PBE+D3(BJ) gives CuAl2 [I4/mmm] a mass density of 4.639 g/cc, a mean distance to the closest neighbouring atom of 2.609 Å, a lattice parameter along the a axis of 2.729 Å, a length of lattice vector c of 11.29 Å and an average nearest-neighbor distance at the 13-coordinate Al site of 2.798 Å. Experiment gives it a = 4.04, c = 5.8 Å (θ'). Experiment gives CuAl2 (θ, I4/mcm) a density of 4.27 g/cm³. LDA predicts that GaAlSb2 [P3m1] (remark: without LO-TO splitting) has a maximum zone-center phonon frequency (no LO-TO splitting) of 321 cm^-1. PBEsol predicts that SrC2N2S2 [No. 15] (-2.4% uniaxial strain along [010]) has a lattice parameter along the a axis of 10.07 Å, a b-axis lattice constant of 6.362 Å, a length of lattice vector c of 8.063 Å, a mass density of 2.622 g/cc, a mean distance to the closest neighbouring atom of 1.520 Å and a d_min(C–first shell) of 1.188 Å. When SrC2N2S2 (C2/c) is measured, a = 9.855, b = 6.629, c = 8.196 Å (diffraction, on the paper's own axes). PBEsol predicts that HfO2 [No. 137] (-1.5% uniaxial strain along [001]) has a lowest optical phonon frequency at Γ (imaginary shown as negative) of 105.9 cm^-1 and a direction-averaged optical dielectric constant of 5.165. As measured, unstrained HfO2 (phase not stated) has an electronic permittivity of 4 (refractive index squared). rev-vdW-DF2 predicts that TiPtS2Se2 [No. 164] (+3% biaxial strain in the (0001) plane, other dimensions held) has a mean distance to the closest neighbouring atom of 2.510 Å, a d_min(S–first shell) of 2.499 Å and a distance from S to its farthest first-shell neighbor of 2.499 Å. WC gives a two-dimensional crystal of Ge2Sb2S5 an electron affinity χ of 5.0 eV. LDA gives CaZnO2 [No. 156] (-4.5% biaxial strain in the (11-20) plane) a total (electronic + ionic) dielectric constant of 10. SevenNet-0 (machine-learned potential) predicts that HfSnGe2O8 [No. 65] has a VRH shear modulus G of 104.2 GPa, a polycrystalline Young's modulus (Hill) of 266.3 GPa, an isotropic Poisson ratio (VRH) of 0.277, a longitudinal sound velocity v_l (polycrystalline) of 6.919 km/s, a polycrystalline transverse sound velocity of 3.840 km/s and a Θ_D (elastic) of 569.7 K. SCAN gives W2Ti2Si3Ge [No. 25] (-1% biaxial strain in the (010) plane) a calculated band gap of 0.0 eV. PBE predicts that InAlO3 [No. 160] (+1.6% uniaxial strain along [0001]) has a mean lateral strain ε_lat of -0.434 %. PET-OMat-S (machine-learned potential) gives CuInO2 [No. 99] (at 8 GPa) a volume per atom of 12 A^3/atom. Experimentally, CuInO2 (R-3m) at ambient pressure has a volume of 13.60 Å³/atom (diffraction). PBE predicts that NbWO4 [No. 31] has a volume per atom of 12 A^3/atom. rev-vdW-DF2 predicts that AlB3N4 [Imm2] (at 4.5 GPa) has a volume per atom of 9 A^3/atom. r2SCAN0 gives Cu3TeS3Cl [No. 160] (-2.4% biaxial strain in the (10-10) plane, other dimensions held) a calculated direct band gap of 2.574 eV. Stillinger-Weber (force field) predicts that Cd4S3Se [Pmm2] (+1.6% biaxial strain in the (001) plane) has a lowest optical phonon frequency at Γ (imaginary shown as negative) of 86.04 cm^-1. GW (G0W0@PBE) gives MgPbO2 [P4/nmm] (+1.6% uniaxial strain along [001]) a calculated band gap of 2.8 eV. SevenNet-l3i5 (machine-learned potential) predicts that Fe5Ni3 [No. 65] has a formation enthalpy of 0.0 eV per atom. PBEsol gives NiCoAl [No. 216] (-2.25% biaxial strain in the (001) plane, other dimensions held) a calculated band gap of 0.0 eV. PBEsol predicts that WSiC2 [No. 156] has a volume per atom of 11 A^3/atom. PBE+U predicts that Eu6Al22Sn [No. 225] has a magnetization M of 1.5 μ_B/atom. PBE gives ordered Mg0.5Zn0.5O [No. 65] a distance from O to its farthest first-shell neighbor of 2.032 Å. rev-vdW-DF2 predicts that α-PbO has an electron band mass of 0.33 mₑ. PBEsol predicts that zinc-blende MgSe has a calculated band gap of 2.5 eV. In experiments on it, the band gap is 4.05 eV (zinc blende, 300 K). PBE+D3(BJ) predicts that CuInI4 [No. 166] (-3% biaxial strain in the (0001) plane) has a strain perpendicular to the (0001) plane of 2.563 %.